## GeSb2SeTe3, neutral Te vacancy (next to 3 Ge and 3 Sb) in a sheet, 28-atom cell
PBEsol results
remark: doubtful
electron affinity: 4.73 eV

## AlGa2BP4 in P-42m
GFN1-xTB (tight binding) results
shear modulus (Hill average): 44.10 GPa
Young's modulus (Hill average): 112.3 GPa
energy of mixing from AlGa3P4 and AlB3P4 in the P-43m structure: 90.60 meV/atom

## cubic diamond (C), (110) surface, H-terminated 15.1 Å slab
PBEsol results
distance between the film's outermost nuclei other than H: 13.79 Å
shortest distance between two atoms other than H: 1.517 Å

## GaIrLi₂ in F4̄3m, (110) surface, 4.2 Å thick
r2SCAN results
work function: 3.46 eV

## HfZrN2I2 in R3m, sheet, 2 layers
HSEsol results
theoretical smallest direct gap: 2.788 eV

## InS, 2D sheet
HSE06 results
electron affinity: 4.30 eV

## Be₃CdS₃Se in R3m, (112̄0) surface, 5.4 Å thick
r2SCAN results
surface energy: 0.34 J/m²

## Li₃O₆SbZn₂ in C2/m, (010) surface, 9.2 Å thick
PBE results
ionization potential: 5.72 eV

## rock salt ClCs in Fm3̄m, (001) surface, 10.3 Å thick
PBEsol results
ionization potential: 5.83 eV
observed: ClCs (Pm-3m): ionisation energy 7.71 eV (photoelectric threshold)

## S₃W in Pm3̄m, W-site Nb (Nb_W), substituted fraction x = 1/8
r2SCAN results
remark: doubtful
substitution energy: -1.45 eV

## MgO₅Zn₄ in Imm2, Zn-site Fe (Fe_Zn) (site 2 of 2), Fe doping level: 25%
PBEsol results
remark: doubtful: the moment doesn't fit the electron count, so bands are partly filled on this k-mesh
net spin moment of the cell: 4.16 μB
largest spin moment on one atom: 3.544 μB

## AgAs₄Co in P2₁/c, (010) surface, 6.0 Å thick
PBE results
mean distance to the nearest neighbour: 2.331 Å
distance between the film's outermost nuclei: 3.994 Å
shortest distance between two atoms: 2.299 Å

## Ga₄InP₅ in Cm, (010) surface, 7.8 Å thick
LDA results
ionization potential: 5.54 eV

## InSSbTe₂ in R3m, 2D sheet, 2-layer
PBE+D3(BJ) results
mean distance to the nearest neighbour: 2.850 Å
height between the outermost atoms: 16.21 Å
mean spacing of the layers: 9.409 Å

## Mo2S3Se in P21/m
rev-vdW-DF2 results
theoretical widest gap near the Fermi level: 0.772 eV
theoretical gap between filled and empty levels: 0.772 eV
observed: Mo2S3Se (alloy, P63/mmc): optical gap 1.79 eV (1 layer, photoluminescence)

## IrRuSi₄ in R3̄m, (112̄0) surface, 8.0 Å thick
PBE results
surface energy: 1.23 J/m²

## Ag₂Pd in Immm, (001) surface, 13.0 Å thick
PBE results
surface energy: 0.99 J/m²

## GeN₄SiZn₂ in Pc
PBE0@PBE results
theoretical widest gap near the Fermi level: 4.629 eV
theoretical gap between filled and empty levels: 4.629 eV

## wurtzite InP in P63mc, (10-10) surface, 3.6 Å film
PBE results
surface energy: 0.40 J/m²
observed: InP (F-43m): surface energy 0.86 J/m² (single crystal, (110) face, indentation bend fracture)

## delta′-NTi₂
r2SCAN results
volume: 12.6 Å³ per atom
observed: volume 12.58 Å³/atom (diffraction)

## Au₅Sb in R32, neutral Sb vacancy (V_Sb), Au-rich case, periodic cell with 24 atoms
PBEsol results
defect formation energy: 0.94 eV

## wurtzite FH₄N, neutral H vacancy (V_H) (site 2 of 2), supercell size: 36 atoms, reference: pure elements
PBE+D3(BJ) results
remark: doubtful: it includes the strain energy of another functional's geometry
defect formation energy: 3.24 eV

## Al₃As₃Ga₂InP₃ in Cm
revPBE+D3(BJ) results
theoretical band gap: 1.46 eV

## Al₄CuRu in R3̄m, neutral Ru vacancy (V_Ru), supercell size: 24 atoms, reference: pure elements
PET-MAD-S 1.6 (machine-learned potential) results
defect formation energy: 1.76 eV